orthorhombic lanthanum tantalate (biaxial ε$_{∥}$ = -3%, (100) plane) was studied in PET-MAD-S 1.6 (machine-learned potential), where its lowest zone-center optical phonon frequency (negative if imaginary) equals -54.28 cm-1. NbPt (Amm2) (uniaxial strain ε = +1% along [001]) was studied in DFT (r2SCAN), where its lowest zone-center optical phonon frequency (negative if imaginary) equals 76.11 cm-1. ordered SiSe$_{1.75}$S$_{0.25}$ (P3m1) was studied in PET-OMat-S+D3(BJ) (machine-learned potential), where its E$_{f}$ equals -0.39 eV/atom. Cs$_{2}$RuClBr$_{5}$ (I4mm) was studied in PET-OMat-S (machine-learned potential), where its mean atomic volume equals 36.3 Å³ per atom. Within DFT (PBEsol), As2LuMg2 (P-3m1) (fixed Mg2LaAs2 cell) is found to have a mean NN distance of 2.734 Å and an average distance from the Lu site to its 6 nearest neighbors of 3.028 Å. Within r²SCAN+rVV10+SOC, Cd$_{6}$STe$_{5}$ (P$\bar{3}$m1) (remark: doubtful) is found to have a DOS near E$_{F}$ (about ±0.4 eV) of 0.312 states/eV per atom. Within hybrid DFT (HSE06), YSc$_{2}$S$_{3}$ (P$\bar{3}$m1) is found to have a lowest zone-center optical phonon frequency (negative if imaginary) of 132.5 cm-1. SrSc$_{2}$TiO$_{6}$ (P$\bar{3}$m1) (lattice parameters set to SrSc$_{2}$HfO$_{6}$ values) was studied in mTASK, where its theoretical VBM–CBM gap equals 2.67 eV. Within r²SCAN+SOC, MnRh$_{2}$Al (Fm$\bar{3}$m) is found to have a DOS near E$_{F}$ (about ±0.2 eV) of 0.575 states/eV per atom, a largest local magnetic moment (spin contribution) of 3.802 Bohr magnetons and a magnitude of the largest atomic orbital magnetic moment of 0.015 Bohr magnetons. In$_{3}$AlSbAs$_{3}$ (Pmm2) was studied in GW (G0W0 from r²SCAN), where its theoretical VBM–CBM gap equals 0.74 eV. Within DFT (r2SCAN), CsRbCaF4 (I4mm) (remark: without LO-TO splitting) is found to have a highest Γ-point phonon frequency of 415 cm-1. Pb$_{4}$SnTe$_{5}$ (I4/mmm) was studied in MACE-MPA-0 (machine-learned potential), where its shear modulus (VRH average) equals 20.42 GPa, its Young's modulus (Voigt–Reuss–Hill average) equals 52.01 GPa, its elastic stiffness c11 equals 64.52 GPa, its elastic stiffness c12 equals 39.36 GPa, its elastic stiffness c13 equals 11.12 GPa and its elastic stiffness c33 equals 91.77 GPa. ZrTa$_{2}$Rh$_{9}$ (P$\bar{3}$m1) (uniaxially strained by +2% along [11$\bar{2}$0], zero transverse strain) was studied in PET-OMat-S (machine-learned potential), where its lowest zone-center optical phonon frequency (negative if imaginary) equals 85.86 cm-1. HfZrPtS6 (Cm) was studied in rVV10, where its hole eff. mass (directional harmonic avg.) equals 0.932 m₀. InGaSe$_{2}$I$_{2}$ (Cm) (biaxial ε$_{∥}$ = +0.75%, (010) plane) was studied in PET-OMat-S+D3(BJ) (machine-learned potential), where its lowest zone-center optical phonon frequency (negative if imaginary) equals 24.08 cm-1. Within DFT (r2SCAN), lithium gallium selenide (LiGaSe$_{2}$) (P$\bar{4}$m2) is found to have a mean atomic volume of 23.0 Å³ per atom. When LiGaSe2 (Pna21) is measured, the volume is 22.98 Å³/atom (diffraction). Within MS2, Nb$_{2}$Os (P$\bar{3}$m1) is found to have a DOS near E$_{F}$ (about ±0.2 eV) of 0.416 states/eV per atom. Within DFT (r2SCAN), Ta$_{3}$W$_{2}$Ti (P4/mmm) is found to have a mean atomic volume of 17.1 Å³ per atom. MgZrIrCo (F$\bar{4}$3m) was studied in DFT (PBEsol) (remark: without LO-TO splitting), where its highest Γ-point phonon frequency equals 315 cm-1. Within DFT (r2SCAN), ε-Bi2O3 (Pccn) is found to have a b of 12.69 Å, a unit-cell parameter c of 5.603 Å, a ρ of 8.507 g cm⁻³, a mean NN distance of 2.111 Å, a minimum first-shell distance around Bi of 2.093 Å and a largest Bi–ligand distance in the first coordination shell of 2.565 Å. As measured, it has a = 4.955, b = 12.73, c = 5.585 Å (293 K, diffraction, on the paper's own axes). As measured, Bi2O3 (bismite, P21/c) has a density of 9 g/cm³. stannite copper cadmium tin sulfide (I$\bar{4}$2m) (uniaxially strained by +2.4% along [001], zero transverse strain) was studied in PBE0, where its theoretical direct gap E$_{g}$,dir equals 1.844 eV, its energy relative to the unstrained structure equals 3.186 meV/atom and its uniaxial stress (+ tensile, − compressive) equals 1.960 GPa. When unstrained Cu2CdSnS4 (stannite, I-42m) is measured, the band gap is 1.29 eV (direct). Within DFT (PBEsol), ordered Mg$_{0.5}$Zn$_{0.5}$O (C2/c) is found to have a theoretical direct gap E$_{g}$,dir of 2.631 eV. Experimentally, Mg0.5Zn0.5O (alloy, P63mc) has a band gap of 4.5 eV (film). Within HSE06+BSE, wurtzite silicon carbide (biaxial ε$_{∥}$ = +1.6%, (11$\bar{2}$0) plane) is found to have an index of refraction at 589 nm (excitons included) of 2.732. When unstrained SiC (2H, P63mc) is measured, the refractive index is 2.6686 (at 500 nm). Within DFT (PBEsol), Li$_{2}$MgCdAs$_{2}$ (P$\bar{4}$m2) is found to have a Θ$_{D}$ (elastic) of 350.5 K. BaSrSi (F$\bar{4}$3m) was studied in AM05, where its E$_{f}$ equals -0.28 eV/atom. ferroelectric LiNbO3 (R3c) (+2.4% uniaxial strain along [0001], other dimensions held) was studied in G0W0+BSE, where its binding energy E$_{bind}$ of the lowest momentum-direct exciton equals 0.739 eV, its first bright exciton energy E$_{X}$ equals 5.086 eV and its index of refraction at 589 nm (excitons included) equals 2.265. As measured, unstrained LiNbO3 (R3c) has a refractive index of 2.2 (at 1550 nm). TiAu4 (I4/m) (+1.5% uniaxial strain along [100], other dimensions held) was studied in DFT (r2SCAN), where its mean NN distance equals 2.815 Å, its minimum first-shell distance around Au equals 2.796 Å and its largest Au–ligand distance in the first coordination shell equals 3.085 Å. TiTaMoAl (Pmmm) was studied in PET-MAD-S 1.6 (machine-learned potential), where its mean atomic volume equals 16.2 Å³ per atom. AlGa$_{2}$PBi$_{2}$ (I$\bar{4}$m2) was studied in DFT (r2SCAN), where its DOS near E$_{F}$ (about ±0.2 eV) equals 0.018 states/eV per atom. PdIn (Pm$\bar{3}$m) (uniaxial strain ε = -0.8% along [110]) was studied in DFT (r2SCAN), where its lowest zone-center optical phonon frequency (negative if imaginary) equals 136.0 cm-1. V2Ir3Sn (P4/mmm) was studied in vdW-DF2, where its lowest zone-center optical phonon frequency (negative if imaginary) equals -36.82 cm-1. Within TPSS, CaMgGe (F$\bar{4}$3m) is found to have a mean atomic volume of 25.3 Å³ per atom.